Calculated properties

HfZrSe4 (I-4m2, No. 119) by PBEsol → atomic volume 25 Å³/atom
ZrTiSi2 (Pmmm, No. 47), at 9 GPa by MACE-MPA-0 (machine-learned potential) (remark: doubtful: it relaxed to a cell whose proportions differ from the given one's by over 8%) → atomic volume 15 Å³/atom
Li2O (lithium oxide) (Pn-3m, No. 224) by revPBE → atomic volume 13 Å³/atom; vs lab value: Li2O (Fm-3m): volume 8.23 Å³/atom (diffraction)
CeTi2Sn2Sb (P4mm, No. 99) by MACE-MPA-0 (machine-learned potential) → atomic volume 26 Å³/atom
CaMgAsCl (Pmm2) by PBE+SOC → atomic volume 25 Å³/atom
gamma-CuI (F-43m) by PBEsol → atomic volume 26 Å³/atom; vs lab value: volume 29.08 Å³/atom (diffraction)
PdPb2 (I4/mcm) by SevenNet-l3i5 (machine-learned potential) → atomic volume 24 Å³/atom; vs lab value: volume 22.95 Å³/atom (diffraction)
alpha-Ga4GeO8 (C2/m, No. 12) by GFN1-xTB (tight binding) → atomic volume 12 Å³/atom; vs lab value: volume 10.84 Å³/atom (diffraction)
Ti3Nb2C2N3 (Imm2, No. 44) by r2SCAN → atomic volume 10 Å³/atom
TaGe (F-43m) by rSCAN → atomic volume 25 Å³/atom
Sn (tin) (Ia-3, No. 206) by r2SCAN → atomic volume 32 Å³/atom; vs lab value: Sn (I41/amd): volume 27.06 Å³/atom (298 K, diffraction)
rhombohedral BiAlO3 (R3c, No. 161), at 10 GPa by PET-OMat-S (machine-learned potential) → atomic volume 11 Å³/atom
Co3Pd2Ni2 (R3m, No. 160), +1.6% biaxial strain in the (0001) plane by PBE → atomic volume 13 Å³/atom
WMo3N4 (P-3m1), -2.25% uniaxial strain along [0001] by r2SCAN → atomic volume 10 Å³/atom
In2O3 (R3m) by PBEsol → atomic volume 13 Å³/atom; vs lab value: In2O3 (R-3c): volume 12.61 Å³/atom (diffraction)
ZnS (zinc sulfide) (P3m1, No. 156) by PET-OMat-S (machine-learned potential) → atomic volume 20 Å³/atom; vs lab value: ZnS (16-layer polytype, P63mc): volume 19.78 Å³/atom (diffraction)
Cs2Rb2Fe3O5 (P-1, No. 2) by PBE+U → atomic volume 22 Å³/atom
Sb4SSeTe4 (C2/m, No. 12), at 4 GPa by PBE+D3(BJ) → atomic volume 27 Å³/atom
W3Pt (P2/m) by EAM (force field) → atomic volume 16 Å³/atom
Cu6SbAsSe8 (Amm2), -0.75% biaxial strain in the (001) plane by PBEsol → atomic volume 22 Å³/atom
Co3NiSi8 (Cmmm, No. 65), +1% uniaxial strain along [010] by MACE-MPA-0 (machine-learned potential) → atomic volume 13 Å³/atom
Al3Sb2As (P3m1, No. 156) by PBE → atomic volume 28 Å³/atom
In3As2Sb (I-4m2, No. 119) by PBE → atomic volume 32 Å³/atom
AlSb (F-43m) by r2SCAN → atomic volume 30 Å³/atom; vs lab value: volume 28.86 Å³/atom (diffraction)
CdHgSSe (P3m1, No. 156), -1.6% uniaxial strain along [0001] by Stillinger-Weber (force field) → atomic volume 26 Å³/atom
clinopyroxene calcium magnesium metasilicate, -2% biaxial strain in the (001) plane by PET-OMat-S (machine-learned potential) → atomic volume 11 Å³/atom; vs lab value: unstrained CaMgSi2O6 (C2/c): volume 10.98 Å³/atom (diffraction)
corundum-type titanium(III) oxide by CHGNet 0.3.0 (machine-learned potential) → atomic volume 11 Å³/atom; vs lab value: volume 10.44 Å³/atom (diffraction)
SnSi4Ge5 (I-4m2, No. 119) by SevenNet-0 (machine-learned potential) → atomic volume 23 Å³/atom
MoSeTe (P3m1, No. 156) by PBE+D3(BJ) → atomic volume 22 Å³/atom
Sb3Al3P5As (Pmm2, No. 25) by MACE-MPA-0 (machine-learned potential) → atomic volume 25 Å³/atom
ThSbS (P4/nmm, No. 129) by SevenNet-0 (machine-learned potential) → atomic volume 26 Å³/atom
Cs2S (cesium sulfide) (P63/mmc, No. 194) by PBEsol+D3(BJ) → atomic volume 34 Å³/atom; vs lab value: Cs2S (Pnma): volume 39.93 Å³/atom (diffraction)